Crystal  Symmetry  Case  Theory  Remark  Result  measured
tetragonal HfTiCu₃  No. 99  1 + 1 superlattice  r²SCAN  doubtful: it includes the strain energy of another functional's geometry  enthalpy of formation -0.1 eV per atom  -
cubic LaCd₃  No. 225  -  HISS  -  theoretical Eg 0.0 eV  -
triclinic Cu₂InAlS₂TeSe  No. 1  2 + 2 superlattice  CAM-B3LYP  -  theoretical Eg 4.2 eV  -
tetragonal SrPtSnSiGe  No. 99  1 + 1 superlattice  GGA-PBEsol  -  enthalpy of formation -0.7 eV per atom  -
tetragonal B₂AsP  No. 115  2 + 2 superlattice  mBJ  -  electron effective mass m* 0.35 m0  -
orthorhombic V₂IrRh  No. 65  1 + 1 superlattice  HSE06  -  enthalpy of formation -0.7 eV per atom  -
orthorhombic ordered Ir₂Si₀.₅Ge₀.₅  No. 26  1 + 1 superlattice  GGA-PBEsol  -  electronic DOS in a window of about ±0.4 eV centered on the Fermi energy 0.517 states/eV per atom  -
MgZnS2  P3m1  1 + 1 superlattice  r²SCAN  -  Debye temperature from elastic constants 352.7 K  -
hexagonal Zr₆MnInBi  No. 174  -  r²SCAN  -  electronic DOS in a window of about ±0.4 eV centered on the Fermi energy 1.013 states/eV per atom  -
orthorhombic ScCo₂AlGa  No. 65  1 + 1 superlattice  LDA  -  electronic DOS in a window of about ±0.4 eV centered on the Fermi energy 0.732 states/eV per atom  -
SrNiPdGaSi  P4/nmm  1 + 1 superlattice  GGA-PBEsol  -  enthalpy of formation -0.7 eV per atom  -
D03-ordered triiron aluminide  -  -  PET-OMat-S (machine-learned potential)  -  average volume per atom 12 Å³/atom  -
orthorhombic Zr₂CoNiGe₂  No. 26  1 + 1 superlattice  optB88-vdW  -  electronic DOS in a window of about ±0.4 eV centered on the Fermi energy 0.690 states/eV per atom  -
Zr3CuAuIn  P4/mmm  1 + 1 superlattice  BEEF-vdW  -  electronic DOS in a window of about ±0.4 eV centered on the Fermi energy 0.969 states/eV per atom  -
D022 NbPd3  I4/mmm  -  r²SCAN  -  enthalpy of formation -0.4 eV per atom  -
orthorhombic WPt₂Co  No. 40  -  HSE06  doubtful: it includes the strain energy of another functional's geometry  enthalpy of formation -0.2 eV per atom  -
monoclinic LaYTa₂O₈  No. 8  1 + 1 superlattice  SevenNet-l3i5 (machine-learned potential)  -  Debye temperature from elastic constants 400.2 K  -
monoclinic Mg₃ZnSe₂S₂  No. 6  2 + 2 superlattice  r²SCAN  -  strong-absorption edge at α = 10 × 10⁴ cm⁻¹ 4.159 eV; reflectance R at λ = 589 nm 14.96 %; index of refraction n for 589 nm light 2.261; extinction coefficient at 589 nm 0.000; index of refraction n for 193 nm light 2.562; extinction coefficient at 193 nm 1.715  -
Y4Zn2MgAl  P4/mmm  1 + 1 superlattice  GGA-PBEsol  -  enthalpy of formation -0.3 eV per atom  -
MoWB  P4/nbm  2 + 2 superlattice  r²SCAN  -  enthalpy of formation -0.3 eV per atom  -
monoclinic CuPtAl₃  No. 13  2 + 2 superlattice  GGA-PBEsol  -  bulk modulus 137 GPa  -
tetragonal Co₂Cu  No. 139  -  SevenNet-0 (machine-learned potential)  doubtful: it relaxed to a cell whose proportions differ from the given one's by over 8%  bulk modulus 235 GPa  -
monoclinic CoNiSi₂  No. 11  4 + 4 superlattice  GGA-PBEsol  -  average volume per atom 11 Å³/atom  -
orthorhombic Pt₁₀SnPb  No. 47  1 + 1 superlattice  MVS  -  electronic DOS in a window of about ±0.4 eV centered on the Fermi energy 0.729 states/eV per atom  -
tetragonal HfPtCo₂Ni₂  No. 115  2 + 2 superlattice  SevenNet-0 (machine-learned potential)  -  bulk modulus 190 GPa  -
tetragonal silicon(IV) sulfide  -  -  PET-OMat-S (machine-learned potential)  -  average volume per atom 23 Å³/atom  volume 21.34 Å³/atom (diffraction)
hexagonal Cr₂Co₂SiGe  No. 187  1 + 1 superlattice  GGA-PBEsol  -  crystal density 7.799 g cm⁻³; mean NN distance 2.351 Å; cell parameter a 4.002 Å; unit-cell parameter c 4.951 Å; mean bond length at the Ge site for 11-fold coordination 2.516 Å; mean bond length at the Si site for 11-fold coordination 2.505 Å  -
Cs2Pb2AsP  R3m  1 + 1 superlattice  GGA-PBEsol  -  average volume per atom 36 Å³/atom  -
tetragonal CoPb₂  No. 140  -  SevenNet-0 (machine-learned potential)  -  elastic tensor component C44 16.47 GPa; Γ-point frequency of the computational cell's topmost phonon branch 144.3 1/cm; polycrystalline Poisson's ratio ν (Hill average) 0.374; isotropic aggregate VP 2.808 km/s; transverse sound velocity vt of the polycrystalline aggregate 1.258 km/s; Debye temperature from elastic constants 152.1 K  -
tetragonal BGe₂As  No. 122  -  PET-MAD-S 1.6 (machine-learned potential)  -  Debye temperature from elastic constants 417.9 K  -
Hf2OsIn3  P63/mmc  -  HSE06  -  enthalpy of formation 0.0 eV per atom  -
monoclinic Rb₂Al₂BiAsH₂  No. 6  1 + 1 superlattice  r²SCAN  -  electron effective mass m* 0.17 m0  -